Formula  Symmetry  Case  Method  Remark  Result  lab value
Mg3ZrHf2O9  P4/mmm  -  r2SCAN  -  hole effective mass mh* harmonically averaged over directions 1.699 m_e  -
hexagonal NiFe7  No. 187  uniaxial strain ε = -2% along [0001]  PBEsol  -  DOS within ~0.2 eV of EF 1.232 states/eV per atom; spin polarization near EF -4.99 %; largest atomic spin magnetic moment 0.735 μ_B; ΔE vs. the undeformed cell 6.064 meV per atom; stress along the uniaxial loading direction (positive for tension) -9.684 GPa  -
BaSrZr2O6  Amm2  -  PBEsol  -  formation energy from the elements -3.37 eV atom⁻¹  -
LaAg2Al3  P6/mmm  -  PBEsol  -  DOS within ~0.2 eV of EF 0.300 states/eV per atom; G_Hill 54.64 GPa; Hill-averaged Young's modulus 137.0 GPa; stiffness matrix element C11 155.1 GPa; stiffness matrix element C12 55.15 GPa; stiffness matrix element C13 58.36 GPa  -
orthorhombic titanium monosilicide  No. 65  uniaxial strain ε = -1.6% along [001]  PET-MAD-S 1.6 (machine-learned potential)  -  volume per atom 14.5 Å^3/atom  -
BiSbSe3  -  ultrathin sheet  r2SCAN  -  ionisation energy 5.72 eV  -
monoclinic scandium orthoaluminate  No. 12  (001) plane strained biaxially by -2.25%  PBE  -  lattice parameter along the a axis 10.78 Å; lattice constant b 2.957 Å; c 6.686 Å; calculated density 3.849 g/cc; average distance from each atom to its closest neighbor 1.912 Å; minimum first-shell distance around Al 1.795 Å  unstrained ScAlO3 (perovskite, Pnma): density 4.28 g/cm³
hexagonal Ir6ScAsP3  No. 174  -  PBE  -  formation energy from the elements -0.52 eV atom⁻¹  -
rhombohedral ordered InTe0.5S0.5  No. 166  -  PET-OMat-S (machine-learned potential)  -  lowest zone-center optical phonon frequency (negative if imaginary) 15.62 cm^-1  -
tetragonal TiAl2SrO6  No. 121  -  PBE  -  average electron effective mass 1.34 m_e  -
trigonal ordered Cd0.5Zn0.5O  No. 156  (0001) plane strained biaxially by +2.25%  GW (G0W0 from PBE)  -  calculated band gap 0.54 eV  -
tetragonal CuNaB2Te4  No. 97  -  PBE+D3(BJ)  doubtful  DOS within ~0.2 eV of EF 0.124 states/eV per atom  -
cubic WRb2Cl6  No. 225  -  r2SCAN  without LO-TO splitting  maximum zone-center phonon frequency (no LO-TO splitting) 350 cm^-1  highest zone-centre phonon 348 cm⁻¹ (powder, Raman)
tetragonal Au5Ag3  No. 139  +2% equibiaxial strain in (110), other strain components zero  PBEsol  -  calculated band gap 0.00 eV  -
orthorhombic Zn4Ag2AuPt  No. 47  -  PBE  -  formation energy from the elements -0.23 eV atom⁻¹  -
rhombohedral W2CuTi  No. 160  -  PBE  doubtful: it includes the strain energy of another functional's geometry  formation energy from the elements 0.33 eV atom⁻¹  -